We ran rMS-RPBEl on Mg2CuGa3 (Pmm2) and found that its density of states within about 0.2 eV of the Fermi level is 0.330 states/eV per atom.

When CsCl-type rhodium aluminide (uniaxial strain ∥ [110]: +1%) is calculated with vdW-DF-cx, the density of states within about 0.2 eV of the Fermi level is 0.330 states/eV per atom, the mean Fermi velocity is 5.084 10⁵ m/s, the energy relative to the unstrained cell is 1.066 meV/atom and the uniaxial stress, positive in tension is 2.519 GPa.

When TaZnGaSi (I-4m2, #119) is calculated with PBEsol+SOC, the density of states within about 0.2 eV of the Fermi level is 0.399 states/eV per atom and the mean Fermi velocity is 4.426 10⁵ m/s.

When AlB2 (P6/mmm) (+2.4% uniaxial strain along [11-20]) is calculated with PBEsol, the density of states within about 0.2 eV of the Fermi level is 0.124 states/eV per atom, the energy relative to the unstrained cell is 8.155 meV/atom and the uniaxial stress, positive in tension is 12.39 GPa.

When BaCu2Al3 (P6/mmm, #191) is calculated with PBEsol, the density of states within about 0.2 eV of the Fermi level is 0.383 states/eV per atom, the shear modulus (Hill average) is 44.22 GPa, the Young's modulus (Hill average) is 111.2 GPa, the elastic constant C11 is 119.7 GPa, the elastic constant C12 is 48.88 GPa and the elastic constant C13 is 52.03 GPa.

We ran r²SCAN on Ta2Mo3 (Fmmm, #69) and found that its density of states within about 0.2 eV of the Fermi level is 0.552 states/eV per atom.

When TaRhCu2 (I-4m2, #119) is calculated with HSE06, the density of states within about 0.2 eV of the Fermi level is 0.449 states/eV per atom and the mean Fermi velocity is 2.300 10⁵ m/s.

We ran LDA on ZrPtS3Te (P3m1, #156) and found that its density of states within about 0.2 eV of the Fermi level is 0.241 states/eV per atom.

We ran r²SCAN on MnIrPtAu (Pmmm, #47) (constrained to the TiIrPtAu lattice) and found that its density of states within about 0.2 eV of the Fermi level is 0.867 states/eV per atom, its mean Fermi velocity is 3.777 10⁵ m/s, its spin polarisation near the Fermi level is 21.51 % and its largest spin moment on one atom is 4.092 μB.

When Nd2PtPdP2 (P-6m2, #187) (constrained to the La2PtPdP2 lattice) is calculated with PBEsol (remark: doubtful), the density of states within about 0.2 eV of the Fermi level is 2.291 states/eV per atom.

When TiTaW4 (Cmmm, #65) is calculated with TPSS, the density of states within about 0.2 eV of the Fermi level is 0.681 states/eV per atom.

We ran HSE06 on AlZrSiN (P6_3mc, #186) and found that its density of states within about 0.2 eV of the Fermi level is 0.467 states/eV per atom.

We ran HSE06 on IrRh (P-6m2) and found that its density of states within about 0.2 eV of the Fermi level is 1.109 states/eV per atom and its mean Fermi velocity is 5.376 10⁵ m/s.

When tungsten hemicarbide (W2C) (R-3m, #166) is calculated with r2SCAN+rVV10, the density of states within about 0.2 eV of the Fermi level is 0.428 states/eV per atom and the mean Fermi velocity is 6.335 10⁵ m/s.

We ran HSE06 on W2SiC (Imm2) and found that its density of states within about 0.2 eV of the Fermi level is 0.189 states/eV per atom and its mean Fermi velocity is 5.453 10⁵ m/s.

When TaMoCN (P-3m1) is calculated with HSE06, the density of states within about 0.2 eV of the Fermi level is 0.178 states/eV per atom, the shear modulus (Hill average) is 240.4 GPa, the Young's modulus (Hill average) is 587.0 GPa, the elastic constant C11 is 586.5 GPa, the elastic constant C12 is 205.6 GPa and the elastic constant C13 is 190.8 GPa.

When TiPtCu2 (P4/mmm, #123) is calculated with HSE06 (remark: doubtful: a missing or small moment may come from starting with too little spin, or none), the density of states within about 0.2 eV of the Fermi level is 0.855 states/eV per atom, the mean Fermi velocity is 3.431 10⁵ m/s, the elastic constant C11 is 189.1 GPa, the elastic constant C12 is 201.4 GPa, the elastic constant C13 is 131.2 GPa and the elastic constant C33 is 184.6 GPa.

When Nb3MoRu2 (Cmmm, #65) is calculated with MS0, the density of states within about 0.2 eV of the Fermi level is 0.674 states/eV per atom.

We ran vdW-DF-C09 on W4MoN5 (P-6m2) and found that its density of states within about 0.2 eV of the Fermi level is 0.551 states/eV per atom.

We ran r²SCAN on Nd2Ru2GeSi (P4mm, #99) (4 GPa) (remark: doubtful: the cell isn't fully relaxed) and found that its density of states within about 0.2 eV of the Fermi level is 1.048 states/eV per atom, its spin polarisation near the Fermi level is 47.39 % and its largest spin moment on one atom is 3.003 μB.

When 1T-ZrTe2 (P-3m1) (+1% uniaxial strain along [11-20]) is calculated with rVV10, the density of states within about 0.2 eV of the Fermi level is 0.311 states/eV per atom, the mean Fermi velocity is 4.093 10⁵ m/s, the energy relative to the unstrained cell is 0.553 meV/atom and the uniaxial stress, positive in tension is 0.595 GPa.

When CuMnAs (P4/nmm, #129) (-3% isotropic strain within the (001) plane) is calculated with PBEsol (remark: not the ground state), the density of states within about 0.2 eV of the Fermi level is 0.657 states/eV per atom, the spin polarisation near the Fermi level is -16.86 %, the largest spin moment on one atom is 2.408 μB, the energy relative to the unstrained cell is 12.67 meV/atom and the mean in-plane stress, positive in tension is -4.799 GPa. When CuMnAs (tetragonal Cu2Sb type, P4/nmm) is measured, the ordered moment is 3.6 μB (film, for Mn, 300 K, neutron diffraction).

When Mg2Li (C2/c, #15) is calculated with WC, the density of states within about 0.2 eV of the Fermi level is 0.440 states/eV per atom.

We ran optPBE-vdW on MgPtIn (F-43m, #216) and found that its density of states within about 0.2 eV of the Fermi level is 0.464 states/eV per atom, its mean Fermi velocity is 8.561 10⁵ m/s, its shear modulus (Hill average) is 20.55 GPa, its Young's modulus (Hill average) is 56.84 GPa, its elastic constant C11 is 110.3 GPa and its elastic constant C12 is 66.24 GPa.